magnesium tin oxide (MgSn2O5) (Pm), non-spin-polarized by r2SCAN+U+rVV10 => calculated minimum direct band gap 1.32 eV
silver monobromide (P63/mmc) by DFT-HSE06 => calculated minimum direct band gap 1.96 eV, calculated Eg (with SOC) 1.88 eV [observed: AgBr (Fm-3m): band gap = 2.5 eV (powder, UV-vis diffuse reflectance); AgBr (phase not stated): smallest direct gap = 4.44 eV (4.2 K, exciton peak plus binding energy, optical absorption)]
VO (P2/c) by r2SCAN+U => calculated minimum direct band gap 2.52 eV
Cs8In6Si7O26 (Cm) by r2SCANh => calculated minimum direct band gap 2.73 eV, density 4.90 g/cm3, formation energy with respect to competing phases 69 meV/atom